| compound | space group | method | remark | computed band gap [eV] | experimental value |
|---|---|---|---|---|---|
| Pd2NiRb3F9 | P-3m1, trigonal | r2SCAN+U | - | 2.16 | - |
| monoclinic lithium zirconate | - | r2SCAN0 | - | 6.73 | smallest direct gap = 5.5 eV (powder, UV-vis diffuse reflectance) |
| AlMg2KS4 | I-42m, tetragonal | HSEsol | - | 3.87 | - |
| ZnCsAs | P-6m2, hexagonal | r2SCAN+rVV10 | - | 0.78 | - |
| BaLi2GeS4 | I-42m, tetragonal | an optimally tuned hybrid with spin-orbit coupling | - | 4.02 | band gap = 3.66 eV (tetragonal) |
| Eu3O3Br2 | P4/nmm | GGA-PBE | - | 0.00 | - |
| manganese orthosilicate (Mn2SiO4) | Fd-3m, cubic | r²SCAN | - | 1.89 | - |
| Ag5BiS4 | Cmc21 | HSE | - | 1.32 | - |
| CoNa3H6 | Fm-3m, cubic | r²SCAN | - | 2.45 | - |
| Sc3Cl4 | P2_1/m, monoclinic | HSE | - | 0.40 | - |
| CuBa2F6 | Cmce, orthorhombic | r²SCAN | - | 1.46 | - |
| cobalt metaborate (CoB2O4) | Pc, monoclinic | r²SCAN | - | 2.10 | - |
| MgNb2O4 | Pnnm | r²SCAN | - | 1.63 | - |
| MoMnLaBaO6 | R3, rhombohedral | r2SCAN+U | - | 1.41 | - |
| Ho2B3F15 | C2, monoclinic | HSE | 4f levels left out | 9.29 | - |
| slaked lime (Ca(OH)2) | C2/c, monoclinic | HSE | - | 6.20 | - |
| VMn2B3 | Cmcm | r²SCAN | - | 0.00 | - |
| strontium selenite (SrSeO3) | P2_1/m, monoclinic | DD-r2SCANH with spin-orbit coupling | - | 6.54 | - |
| CaWO4 | P2/c | HSE | - | 4.97 | - |
| Zn3LiRbO4 | Cm, monoclinic | r2SCANh | - | 3.17 | - |
| Ni4MnY | F-43m, cubic | r²SCAN | - | 0.00 | - |
| LiBaNbO4 | P4/nmm | HSE | - | 2.99 | - |
| indium(I) bromide (InBr) | Pm-3m, cubic | HSEsol | - | 1.24 | InBr (Cmcm): band gap = 2.13 eV (an indirect exciton gap, at 2 K, by wavelength-modulated absorption, on a single crystal) |
| ZnNa2S2 | I-42d, tetragonal | HSE | - | 3.51 | - |